Computed values

Q: What does PBEsol give for Zr2NiAu [P4mm]?
A: The elastic-constant Debye temperature TD is 293.6 K.

Task: estimate the LDA result for TaRu2Si [P4/mmm].
Answer: elastic-constant Debye temperature TD 423.0 K

Task: estimate the PBEsol result for Sr3CaN2Br2 [R-3m].
Answer: elastic-constant Debye temperature TD 329.8 K

Task: estimate the GAM result for Mg2ZnBN3 [P63/mmc].
Answer: elastic-constant Debye temperature TD 564.0 K

Task: estimate the PBEsol result for FrYS2 [P63/mmc].
Answer: elastic-constant Debye temperature TD 238.5 K

Q: What does PBEsol give for Zr2InS [R3m]?
A: The elastic-constant Debye temperature TD is 346.5 K.

Q: What does SevenNet-0 (machine-learned potential) give for Sc2AsPO6 [R3m]?
A: The elastic-constant Debye temperature TD is 368.8 K.

Task: estimate the SevenNet-0 (machine-learned potential) result for Ga2AlN2As [Imm2].
Answer: elastic-constant Debye temperature TD 350.3 K

Q: What does PBEsol give for Cd2Zn3S3Se2 [R3m]?
A: The elastic-constant Debye temperature TD is 257.0 K.

Task: estimate the PBEsol result for Rh2ZnAl [P4/mmm].
Answer: elastic-constant Debye temperature TD 468.0 K

Task: estimate the HSE06 result for LaPd2Cd [R-3m].
Answer: elastic-constant Debye temperature TD 209.3 K

Q: What does PBEsol give for B3P2N [P3m1]?
A: The elastic-constant Debye temperature TD is 1044 K.

Task: estimate the PBEsol result for V2Ga3 [C2/m].
Answer: elastic-constant Debye temperature TD 447.5 K

Task: estimate the PBEsol result for ZrIrGe [P-6m2].
Answer: elastic-constant Debye temperature TD 359.9 K
As measured, ZrIrGe (Pnma) has a Debye temperature of 374 K (polycrystal, calorimetric, T^3 term of low-temperature specific heat).

Task: estimate the HSE06 result for TaVIr2 [I-4m2].
Answer: elastic-constant Debye temperature TD 302.0 K

Task: estimate the HSE06 result for La2Ir2Ni [Immm].
Answer: elastic-constant Debye temperature TD 185.0 K